According to SevenNet-0 (machine-learned potential), AsAu₃BaGe₄Sr (Pmm2) has a Voigt–Reuss–Hill shear modulus of 4.89 GPa, a Hill-averaged Young's modulus of 14.29 GPa, a Poisson's ratio νH in the Hill approximation of 0.461, an aggregate compressional wave velocity VP of 2.826 km s⁻¹, a speed of sound (shear waves, polycrystal) of 0.764 km s⁻¹ and an elastic Debye temperature θD of 90.75 K.
At the PBEsol level, Sm2BiO2 (I4/mmm) (on the lattice of La2BiO2) shows a D(E) averaged from about 0.2 eV below to about 0.2 eV above EF of 3.538 states/eV per atom, a spin polarization near EF of 95.71 % and a maximum local spin moment of 5.170 μB.
According to HSE06+D3(BJ), C₁₀H₄F₃NO₂S (P2₁/c) (remark: doubtful) has a directional harmonic mean hole mass ⟨1/mh*⟩⁻¹ of 5.272 m_e.
At the mBEEF level, Ba₅BiO₂P (Cm) shows an average volume per atom of 33.0 Å³/atom.
At the r2SCAN+SOC level, Co₄CuNi (P6̄) shows a net magnetization of 1.32 μ_B/atom.
According to PET-OMat-S (machine-learned potential), AlPdTcTi (F4̄3m) (remark: without LO-TO splitting) has a highest phonon wavenumber at q = 0 (without LO–TO splitting) of 296 cm⁻¹.
According to PBEsol, Co₂CrCuN (P4/mmm) (lattice fixed to that of CrCo₂PdN) has a net magnetization of 0.81 μ_B/atom.
According to HSE06, BrCsI (C2/m) (ordered C2/m structure with 100% unlike-atom pairs) has an average volume per atom of 53.0 Å³/atom.
At the MACE-MPA-0 (machine-learned potential) level, Hf5RhIr4 (P4/mmm) shows a lowest zone-centre optic mode frequency (negative when imaginary) of 31.85 cm⁻¹.
According to LDA, HfMgRh₄Zn₂ (I4mm) has a D(E) averaged from about 0.4 eV below to about 0.4 eV above EF of 0.373 states/eV per atom.
At the r²SCAN level, AsTe (Fm3̄m) (shear strain of +2.4% between the [001] and [110] directions) shows a mean NN distance of 2.952 Å, a distance from arsenic to the closest atom in its first coordination shell of 2.952 Å and a maximum distance from As to its first-shell neighbors of 2.952 Å.
At the vdW-DF-C09 level, BaAl4 (I4/mmm) shows a lowest zone-centre optic mode frequency (negative when imaginary) of 75.38 cm⁻¹.
According to PBEsol, ordered SrNiSn₀.₅Si₁.₅ (Cm) (-1.5% strain applied along the [100] axis) has a D(E) averaged from about 0.4 eV below to about 0.4 eV above EF of 0.445 states/eV per atom, a strain energy per atom of 1.347 meV atom⁻¹ and a σ_uniaxial (tensile > 0) of -1.524 GPa.
At the BLYP level, FeGaTi₂ (F4̄3m) (lattice fixed to that of Mn₂FeGa) shows a D(E) averaged from about 0.2 eV below to about 0.2 eV above EF of 1.310 states/eV per atom, a mean magnitude of the group velocity on the Fermi surface of 1.894 10⁵ m/s and a maximum local spin moment of 0.000 μB.
At the PBEsol level, CoGaRuZr (P4/nmm) shows an average volume per atom of 14.2 Å³/atom.
At the rVV10 level, Se₄Te₂TiW₂ (P3m1) shows a D(E) averaged from about 0.2 eV below to about 0.2 eV above EF of 0.423 states/eV per atom.
At the PET-OMat-S (machine-learned potential) level, calcium nitride chloride (R3̄m) (remark: without LO-TO splitting) shows a highest phonon wavenumber at q = 0 (without LO–TO splitting) of 404 cm⁻¹.
According to LDA, In₂Sn (Fm3̄m) has an average volume per atom of 28.7 Å³/atom.
According to HSE06, CCdMnTi₂ (P4/mmm) (remark: doubtful: it includes the strain energy of another functional's geometry) has an enthalpy of formation of 0.04 eV atom⁻¹.
According to PET-OMat-S (machine-learned potential), Co₅MoTaW (Amm2) (remark: without LO-TO splitting) has a highest phonon wavenumber at q = 0 (without LO–TO splitting) of 272 cm⁻¹.
According to vdW-DF3-opt2, α-lead(II) oxide (+1% strain applied along the [100] axis) has a calculated minimum direct band gap of 2.249 eV. When unstrained PbO (P4/nmm) is measured, the smallest direct gap is 2.84 eV (300 K, optical absorption).
According to HSE06, Al₃La₂Pd₄Si (P4̄m2) (+0.8% (100) biaxial strain) has a strain energy per atom of 0.669 meV atom⁻¹ and a direction-averaged in-plane stress σip (positive for tension) of 1.127 GPa.
According to G0W0+BSE, CCl₃F₃Ge (C2/m) (+3% axial strain along [100] at fixed cross-section) (remark: doubtful: the step to a band edge, which was taken from another method's bands, may not hold here) has a lowest bright exciton energy of 6.243 eV.
According to HSE06, Ca₂F₂Te (P3̄m1) (-1% (112̄0) biaxial strain) has an electron effective mass of 0.53 m_e.
At the rev-vdW-DF2 level, BrFO₂ (Cc) shows a calculated E_gap of 2.53 eV.
At the r²SCAN level, ordered In₀.₇₅Al₀.₂₅P₀.₇₅As₀.₂₅ (Cm) (+1.2% (010) biaxial strain) shows a calculated minimum direct band gap of 1.192 eV.
According to PBEsol, MnFePt3Ni3 (C2/m) (remark: without LO-TO splitting) has a highest phonon wavenumber at q = 0 (without LO–TO splitting) of 272 cm⁻¹.
According to PET-OMat-S (machine-learned potential), CoFe₃NiPt (P4mm) (remark: without LO-TO splitting) has a highest phonon wavenumber at q = 0 (without LO–TO splitting) of 249 cm⁻¹.
At the MACE-MPA-0 (machine-learned potential) level, Fe2Ni (Immm) (+2% biaxial strain in the (010) plane) shows an average volume per atom of 11.6 Å³/atom.
According to AM05, BCo₆PbSn (F4̄3m) has a net magnetization of 0.21 μ_B/atom.
At the HSE06 level, ordered Si₀.₇₅Ge₀.₂₅C (Amm2) (under 3 GPa) shows an average volume per atom of 11.0 Å³/atom.
According to vdW-DF-C09, F₆LiRbTi (P312) (remark: without LO-TO splitting) has a highest phonon wavenumber at q = 0 (without LO–TO splitting) of 606 cm⁻¹.